{"compound": "HgIn2O4", "space_group": "Fd-3m", "method": "DFT-HSE06", "computed least direct gap [eV]": 1.68, "computed band gap with spin-orbit coupling [eV]": 1.57}
{"compound": "Ga6 O13 Sr4", "space_group": "Iba2", "method": "DFT-HSE06", "computed least direct gap [eV]": 3.35, "density [g/cm³]": 5.71, "energy above competing phases [meV/atom]": 104}
{"compound": "wurtzite aluminium nitride", "space_group": "P63mc", "expt.": "band gap = 6.1 eV (wurtzite, 0 K)", "method": "G₀W₀@r2SCAN", "computed band gap by G0W0 [eV]": 6.37}
{"compound": "Fe1 Nb1 Te3", "space_group": "P21/m", "system": "scheme: MBD-FI, parts: layers", "method": "HSE06 without dispersion (on r2SCAN+rVV10's structures)", "exfoliation energy in HSE06 without a dispersion term [meV/Å²]": 1.6}
{"compound": "orthorhombic yttrium molybdate", "space_group": "Pbcn", "expt.": "Y2Mo3O12 (P-421m): volume = 16.54 Å³/atom (293 K, diffraction)", "method": "DFT-r2SCAN", "volume [Å³/atom]": 20.9}
{"compound": "S1 Si1 Te1", "space_group": "C2/m", "method": "DFT-HSE06", "computed band gap [eV]": 1.87}
{"compound": "C16 Cr1 Ta8 Zr7", "space_group": "P-1", "method": "DFT-PBEsol", "density [g/cm³]": 10.47, "energy above competing phases [meV/atom]": 47, "states at Fermi level [per eV per atom]": 0.28}
{"compound": "B1 C3 Ti4", "space_group": "Pm-3m", "method": "DFT-r2SCAN", "density [g/cm³]": 4.74, "cohesive energy [eV/atom]": 6.78, "states at Fermi level [per eV per atom]": 0.244}
{"compound": "layered perovskite distrontium titanate", "method": "r2SCAN+U+rVV10", "magnetic moment [μB/atom]": 0.00}
{"compound": "Rb2 Si1 Te5", "space_group": "I4/mcm", "method": "the study of doping limits (r2SCAN+rVV10, against HSE06's band edges)", "n-type doping limit below the conduction-band bottom [eV]": 0.68}
{"compound": "chalcopyrite copper gallium ditelluride(110) surface", "method": "DFT-r2SCAN", "adsorption energy of whole CH4 in r2SCAN [eV]": -0.08}
{"compound": "Co8 Ni23 Pd1", "space_group": "P4/mmm", "method": "DFT-r2SCAN", "remark": "the magnetic order is undecided", "magnetic moment [μB/atom]": 1.03}
{"compound": "Ir1 O4 Sr1", "space_group": "C2/c", "method": "DFT-r2SCAN", "bulk modulus [GPa]": 74}
{"compound": "Bi3 Ca3 Rh2", "space_group": "Cmcm", "method": "DFT-r2SCAN", "density [g/cm³]": 7.75, "energy above competing phases [meV/atom]": 35, "cohesive energy [eV/atom]": 3.71, "states at Fermi level [per eV per atom]": 0.47}
{"compound": "Al1 Ga1 O4 Zn1", "space_group": "Cmcm", "method": "DFT-r2SCAN", "bulk modulus [GPa]": 193}
{"compound": "titanium tritelluride (TiTe3)", "space_group": "P21/m", "system": "(10-2) surface", "method": "rev-vdW-DF2", "work function [eV]": 4.85}
{"compound": "sulfuryl difluoride (SO2F2)", "space_group": "P41212", "system": "P_S", "method": "the study of a defect (r2SCAN+rVV10, along one configuration coordinate)", "width of the defect's emission band at half its height, at 300 K [eV]": 0.74, "defect's Huang-Rhys factor": 13.5}
{"compound": "Ga1 O6 Y3", "space_group": "Cmc21", "method": "G₀W₀@r2SCAN (with r2SCAN's spin-orbit coupling added)", "computed least direct gap by G0W0 with spin-orbit coupling [eV]": 6.18, "computed excess of the least direct gap over the band gap by G0W0 with spin-orbit coupling [eV]": 0.15}
{"compound": "Sb4SiSe7", "space_group": "P-3m1", "method": "HSE06+D3", "formation energy [eV/atom]": -0.20}
{"compound": "C2 Ga1 Nb3", "space_group": "P63/mmc", "method": "r2SCAN+rVV10", "shear modulus [GPa]": 143, "Young's modulus [GPa]": 353}
{"compound": "Cu3 Pt2(0001) surface", "space_group": "R-3m", "method": "RPA, on RPBE's structures", "adsorption energy of OH in the RPA [eV]": -0.32, "adsorption energy of O in the RPA [eV]": 0.29, "adsorption energy of O less that of OH in the RPA [eV]": 0.61}
{"compound": "As3 Ga5 Te3", "space_group": "Cm", "method": "DFT-r2SCAN", "shear modulus [GPa]": 33, "Young's modulus [GPa]": 80}
{"compound": "Ba5 Ga5 Sb1(20-21) surface", "space_group": "P-6m2", "method": "DFT-r2SCAN", "surface energy [J/m2]": 0.62}
{"compound": "Pt3 Si1(110) surface", "space_group": "Pnma", "method": "DFT-r2SCAN", "surface energy [J/m2]": 1.61}
{"compound": "Al4 Co1 Fe3(104) surface", "space_group": "P4/mmm", "method": "BEEF-vdW, on RPBE's structures", "adsorption energy of H by BEEF-vdW [eV]": -0.57, "adsorption energy of S by BEEF-vdW [eV]": -2.34, "adsorption energy of H less that of S by BEEF-vdW [eV]": 1.78}
{"compound": "Hf4 N5", "space_group": "I4/m", "method": "DFT-r2SCAN", "adsorption energy of F by r2SCAN [eV]": -2.288}
{"compound": "Au1 Ge1 Te1", "space_group": "Pmn21", "method": "DFT-r2SCAN", "volume [Å³/atom]": 26.8}
{"compound": "Ge3 Se1 Te2", "space_group": "P-3m1", "method": "evGW0 from r2SCAN", "least direct gap by evGW0 [eV]": 0.40}
{"compound": "Ge1 P4 Sn1 Zn2", "space_group": "I-4", "system": "Ge_i", "method": "the study of a defect in DD-RSH-CAM (with r2SCAN's lattice and size correction)", "defect's donor level by DD-RSH-CAM, below the conduction-band bottom [eV]": 1.22, "defect's deepest level by DD-RSH-CAM, from the nearer band edge [eV]": 0.82}
{"compound": "YCuTe2", "space_group": "P2/m", "method": "derived from HSE06, and from the study of doping limits (r2SCAN+rVV10, against HSE06's band edges)", "span between the two doping limits [eV]": 0.59}
{"compound": "Ag2 Hg1 Se3 Sn1 Te1", "space_group": "Cm", "method": "DFT-r2SCAN", "formation energy [eV/atom]": -0.26}
{"compound": "Cu2 S1 Se3 Si1 Zn1(001) surface", "space_group": "Cm", "method": "DFT-r2SCAN", "remark": "may be polar", "surface energy [J/m2]": 1.04}